Formula, Space group, Case, Functional, Remark, Maximum zone-center phonon frequency (no LO-TO splitting) [cm⁻¹], experiment
ZnLiC12, P6/mmm, -, PET-MAD-S 1.6 (machine-learned potential), without LO-TO splitting, 1224, -
MoS2, -, atomically thin sheet, r2SCAN+rVV10+SOC, without LO-TO splitting, 473, -
BiInNi2, P4mm, -, PBEsol, without LO-TO splitting, 212, -
ordered ZnSe0.5S0.5, P3m1, "uniaxially strained by +2% along [11-20], zero transverse strain", r2SCAN+D3(BJ)-ATM, without LO-TO splitting, 332, -
TiSnPb2O6, P4/mmm, -, PBEsol, without LO-TO splitting, 745, -
In2PAs, P-4m2, +1% biaxial strain in the (100) plane, LDA, without LO-TO splitting, 297, -
Sn3RhLa, I4mm, -, PET-OMat-S (machine-learned potential), without LO-TO splitting, 223, -
ordered Mg0.5Cd0.5Cl2, -, atomically thin sheet, PBEsol, without LO-TO splitting, 331, -
defect chalcopyrite Ga2CdSe4, I-4, -, r²SCAN, without LO-TO splitting, 252, "highest zone-centre phonon 257 cm⁻¹ (single crystal, room-temperature Raman)"
fluorite-type NiSi2, -, under uniaxial strain of -3% in the [001] direction, PET-OMAD-S (machine-learned potential), without LO-TO splitting, 356, -
Cs2GeCl6, Fm-3m, "ε_biax = -2.25% in the (001) plane, all other strains zero", PBEsol, without LO-TO splitting, 297, -
SnCdSeTe, R3m, on the lattice of SnGeSeTe, rVV10, without LO-TO splitting, 133, -
Co3Cu5, P-6m2, -, EAM (force field), without LO-TO splitting, 290, -
half-Heusler BiCoZr, -, -, r²SCAN, without LO-TO splitting, 218, -
Ni3Zn3Sn2, Pmm2, -, MACE-MPA-0 (machine-learned potential), without LO-TO splitting, 199, -
Pb2SSe, P4/mmm, "+3% uniaxial strain along [001], other dimensions held", BLYP, without LO-TO splitting, 81, -